Computed values

Calculations on LuMg2 (space group No. 129) with r2SCAN yield a ΔHf of -0.03 eV per atom.

With our DFT code (PBEsol), we obtain for Si: the Si(001) surface with 2 Cl and 1 Si added, structure 73f537 an energy difference ΔE with respect to the starting configuration of 0.05 eV.

With our DFT code (r2SCAN), we obtain for a crystal of ZnO with lithium doping of 10^15 per cm³, thermally annealed at 1025 °C following 1100 °C growth at anion share 0.8 under hydrogen at 10^0 bar (remark: hydrogen from H2 or its compound with the anion, whichever gives it the lower chemical potential) a Fermi energy εF at a temperature of 300 K of 0.293 eV and a log₁₀ of the solubility C_sol in cm⁻³ of 20.86.

Calculations on SiO2: α-quartz with 1 C, 1 Na and 1 O added, in charge state +1, structure b69699 with r2SCAN yield an energy difference ΔE with respect to the starting configuration of -0.20 eV.

With PBEsol ΔSCF, we obtain for strontium fluoroiodide (space group No. 129) a Ce³⁺ Stokes shift of 0.14 eV and a Ce³⁺ 5d level depth below the CBM of 1.65 eV.

Calculations on the (111) facet of B2 YRh with r2SCAN+rVV10 yield a work function φ of 3.37 eV.

Calculations on Ca4P6N12Te (space group No. 217) (ion: Cu, by: interstitial, directions: 1) with r2SCAN (on a learned potential's structures, which DFT didn't relax again where its forces were small, with any size correction from that potential's own relaxations) yield an Em(Cu_i) of 2.58 eV.

Calculations on calcium amide (space group No. 141) with HSE06 yield a calculated smallest direct band-gap energy Eg,dir of 4.38 eV.

Calculations on the (210) surface of Li2AuSn (space group F-43m) with r2SCAN yield an E_surf of 0.86 J/m².

With r2SCAN, we obtain for KNaSO4 (space group No. 156) a volume per atom of 13.8 Å^3/atom. In the lab, it shows a volume of 13.96 Å³/atom (diffraction).

With r2SCAN+rVV10, we obtain for BiMgAsTe4 (space group No. 12) a crystal density of 6.15 g cm⁻³ and a cohesive energy per atom of 2.83 eV per atom.

Calculations on K3TaS4 (space group No. 62) with r2SCAN+rVV10 yield a magnetic moment per atom of 0.00 Bohr magnetons per atom.

With r2SCAN, we obtain for BaSm2PdO5 (space group No. 127) (remark: 4f moments left out) a magnetic moment per atom of 0.00 Bohr magnetons per atom.

With r2SCAN, we obtain for PaIr2B2C (space group I4/mmm) a maximum atomic magnetic moment μ_max of 0.49 Bohr magnetons, a Js of 0.10 T, an unsigned degree of spin polarisation at EF of 50 % and an energy gain of the FM state over the most stable alternative spin configuration of 18 meV per magnetic atom.

Calculations on a crystal of GaAs with zinc doping of 10^19.91 per cm³, thermally annealed at 350 °C following 900 °C growth at anion share 0.6 under hydrogen at 10^−3 bar with VASP (PBEsol) yield a log10 of the free hole concentration p in cm⁻³ of 19.91, an acceptor ionisation energy of 0.0212 eV, a log10 of the compensating charge density in cm⁻³ of 15.33 and a supersaturation of the dopant of -0.544 eV.

With optB86b-vdW, we obtain for Mo2CCl2 (space group No. 166) a crystal density of 5.58 g cm⁻³ and a total DOS at the Fermi energy of 0.277 per eV per atom.

Calculations on the (001) facet of Si2O3Cl2 (space group No. 5) with HSE06, with the vacuum from r2SCAN+rVV10 yield an ionization energy (HSE06) of 9.17 eV and an electron affinity χ calculated with HSE06 of 1.83 eV.

With r2SCAN, we obtain for Pr4Mg4H (space group P4/mmm) (remark: 4f moments left out; the magnetic order is undecided) a magnetic moment per atom of 0.02 Bohr magnetons per atom.

Calculations on the (010) facet of LiRaPt2Al2 (space group No. 65) with r2SCAN+rVV10 yield a work function φ of 1.98 eV.

Calculations on 3C-GaN (thickness 10 µm, doping 2e16 cm⁻³) with PBEsol yield an energy of formation from the binary constituents of 6.5 meV per atom.

Calculations on Cs2YbI4 (space group I4/mmm) with r2SCAN+rVV10 yield a magnetic moment per atom of 0.00 Bohr magnetons per atom.

With r2SCAN, we obtain for Mg2PtO4 (space group Cmmm) a volume per atom of 11.1 Å^3/atom.

With HSE06+D3, we obtain for SrPb2O2Cl2 (space group No. 12) a magnetic moment per atom of 0.00 Bohr magnetons per atom.

Calculations on potassium iodide (space group No. 63) with a fit to the RPA's screening (on r2SCAN's bands) yield an inverse screening length of 1.16 Å⁻¹.